{"formula": "spinel Sn3N4", "sg": "Fd-3m", "xc": "r2SCAN", "volume [Å³/atom]": 13}
{"formula": "ideal β-cristobalite SiO2", "case": "-1% biaxial strain in the (111) plane", "xc": "PBEsol", "volume [Å³/atom]": 17, "experiment": "unstrained SiO2 (Fd-3m): volume = 15.04 Å³/atom (diffraction)"}
{"formula": "In2AuCo", "sg": "Cmmm, No. 65", "xc": "r2SCAN+rVV10", "remark": "doubtful", "largest spin moment on one atom [μB]": 1.720}
{"formula": "In2ZnNi", "sg": "P-3m1, No. 164", "xc": "PBEsol", "volume [Å³/atom]": 19}
{"formula": "pyrite-type MgTe2", "sg": "Pa-3, No. 205", "case": "+1.5% biaxial strain in the (111) plane", "xc": "PBE", "lowest optical phonon at the zone centre (negative if imaginary) [cm⁻¹]": 55.06}
{"formula": "WC-type NbN", "xc": "LDA (VWN)", "remark": "doubtful: it includes the strain energy of another functional's geometry", "energy relative to the wurtzite structure [meV/atom]": -474.8}
{"formula": "HfGeS4", "sg": "Cmmm", "case": "at 1 GPa", "xc": "PBEsol", "density of states within about 0.2 eV of the Fermi level [states/eV per atom]": 0.170}
{"formula": "WO2", "sg": "I4_1/amd, No. 141", "xc": "PBEsol", "density of states within about 0.2 eV of the Fermi level [states/eV per atom]": 0.281}
{"formula": "calcite-type ScBO3", "xc": "PBE", "remark": "without LO-TO splitting", "highest zone-center phonon frequency [cm-1]": 1191}
{"formula": "SnSrS3", "sg": "Pnma, No. 62", "xc": "PBE", "density [g/cm³]": 4.107, "mean distance to the nearest neighbour [Å]": 2.667, "lattice constant a [Å]": 7.215, "lattice constant b [Å]": 9.833, "lattice constant c [Å]": 6.897, "mean distance from the S site to its 2 nearest neighbours [Å]": 2.605}
{"formula": "ordered MgS0.5Se0.5", "sg": "P3m1, No. 156", "case": "-1% uniaxial strain along [0001]", "xc": "PBEsol", "mean transverse strain [%]": 0.326}
{"formula": "InKP2S7", "sg": "C2, No. 5", "case": "-3% biaxial strain in the (010) plane", "xc": "r2SCAN", "remark": "doubtful", "mean electron effective mass [m_e]": 1.58}
{"formula": "cuprite (Cu2O)", "case": "+3% shear strain between [001] and [110]", "xc": "LDA", "remark": "doubtful", "hole mass (harmonic mean over directions) [m_e]": 0.438, "experiment": "unstrained Cu2O (Pn-3m): hole mass = 0.56 m_e"}
{"formula": "SnNb3Se2S6", "case": "two-dimensional (2D) nanosheet, +6% biaxial strain in its plane", "xc": "WC", "work function [eV]": 5.5}
{"formula": "Ni3Pd", "sg": "Cmmm, No. 65", "case": "+1% uniaxial strain along [001]", "xc": "MEAM (force field)", "energy relative to the unstrained cell [meV/atom]": 0.751, "uniaxial stress, positive in tension [GPa]": 1.939}
{"formula": "SnSb2Te4", "sg": "I-4m2, No. 119", "case": "-1% uniaxial strain along [001]", "xc": "PET-OMAD-S (machine-learned potential)", "volume [Å³/atom]": 32, "experiment": "unstrained SnSb2Te4 (R-3m): volume = 31.94 Å³/atom (diffraction)"}